Computed values

formula & symmetry & system & measured & method & remark & result \\
\hline
CaAg$_6$Ge$_2$ & P4/mmm, No. 123 & +2% (001) biaxial strain & - & SOGGA & - & volume per atom 18.5 Å^3/atom \\
chlorogermane (GeH$_3$Cl) & Cmc2$_1$, No. 36 & -1% (001) biaxial strain & - & r2SCAN+D3(BJ) & doubtful & directionally averaged hole effective mass (harmonic mean) 1.430 m_0 \\
CaCu$_2$O$_3$ & Pmmn, No. 59 & ε_[100] = -1.5%, uniaxial & - & r²SCAN & - & near-Fermi-level density of states (DOS, window half-width ≈ 0.4 eV) 0.279 states/eV per atom; strain energy E$_s$ 1.327 meV per atom; σ$_{uniaxial}$ (tensile > 0) -2.111 GPa \\
Mn$_2$Au$_5$ & C2/m, No. 12 & without spin polarization & - & r²SCAN & - & calculated electronic band gap 0.00 eV \\
AgCd2GaS4 & Pmn21 & - & volume 23.30 Å³/atom (293 K, diffraction) & r²SCAN & - & volume per atom 23.5 Å^3/atom \\
SrMnNiGe$_2$ & F222, No. 22 & I$\bar{4}$m2 ordered phase & - & GGA-PBEsol & - & volume per atom 17.8 Å^3/atom \\
Mg$_2$NiGaO$_6$ & R3, No. 146 & +1% (0001) biaxial strain & - & GGA-PBEsol & - & volume per atom 9.7 Å^3/atom \\
Ti$_6$CuP$_2$ & P$\bar{6}$2m, No. 189 & - & - & GGA-PBEsol & - & elastic stiffness coefficient c$_{33}$ 227.9 GPa; elastic stiffness coefficient c$_{44}$ 104.5 GPa; isotropic Poisson ratio (VRH) 0.259; aggregate compressional wave velocity V$_P$ 7.330 km/s; shear sound speed (polycrystalline) 4.183 km/s; Debye temperature derived from elastic moduli 566.6 K \\
FePt$_3$Cd$_2$ & P4/mmm, No. 123 & - & - & r²SCAN & - & crystallographic density D$_x$ 14.92 g/cm3; mean nearest-neighbour distance 2.739 Å; unit-cell edge length a 2.927 Å; c-axis lattice parameter 11.25 Å; mean distance between the cadmium site and the 14 closest atoms 3.026 Å \\
InAgTeSe & P2/m, No. 10 & - & - & PET-MAD-S 1.6 (machine-learned potential) & - & formation enthalpy -0.32 eV per atom \\
wolframite-type manganese tungstate & - & - & a = 4.824, b = 5.75, c = 4.99 Å (on the paper's own axes), density 7.2 g/cm³ & r²SCAN & - & unit-cell edge length a 4.787 Å; lattice constant b 5.754 Å; c-axis lattice parameter 5.004 Å; crystallographic density D$_x$ 7.297 g/cm3; mean nearest-neighbour distance 1.894 Å; cell angle beta (conventional cell) 91.09 degrees \\
Y$_2$MnZrS$_6$ & R3, No. 146 & -0.8% (10$\bar{1}$0) biaxial strain & - & GGA-PBEsol & - & largest on-site spin moment 4.144 μB; strain energy E$_s$ 0.818 meV per atom; mean in-plane stress (negative in compression) -0.689 GPa \\